Within PET-MAD-S 1.6 (machine-learned potential), ordered In0.25Ga0.75Sb (P3m1) is found to have a ΔHf of -0.2 eV per atom.

Co3V3Ta6C2 (Imm2) was studied in GGA-PBE, where its cell volume per atom equals 14 Å3/atom.

TiO2-II was studied in PW91, where its calculated minimum vertical band gap equals 2.640 eV. In the lab, TiO2 (anatase, I41/amd) shows a smallest direct gap of 3.5 eV.

A sheet of GaTe (+1% biaxial strain in its plane) was studied in PBE0@PBE, where its electron affinity equals 2.9 eV.

Within r²SCAN, a sheet of C (+0.8% biaxial strain in its plane) (remark: doubtful) is found to have a vacuum work function of 4.3 eV.

Ti4HfC2N3 (R3m) was studied in PET-OMat-S (machine-learned potential), where its elastic tensor component C44 equals 170.5 GPa, its polycrystalline Poisson's ratio ν (Hill average) equals 0.235, its vL (polycrystal) equals 8.196 km s⁻¹, its polycrystalline transverse sound velocity equals 4.826 km s⁻¹ and its elastic Debye temperature θD equals 731.2 K.

Within CHGNet 0.3.0 (machine-learned potential), cubic PbTiO3 (Pm-3m) is found to have a cell volume per atom of 13 Å3/atom. Experiment gives PbTiO3 (P4mm) a volume of 12.67 Å³/atom (158 K, diffraction).

HfCl4 (P2/c) was studied in HSE03, where its calculated energy gap equals 5.0 eV.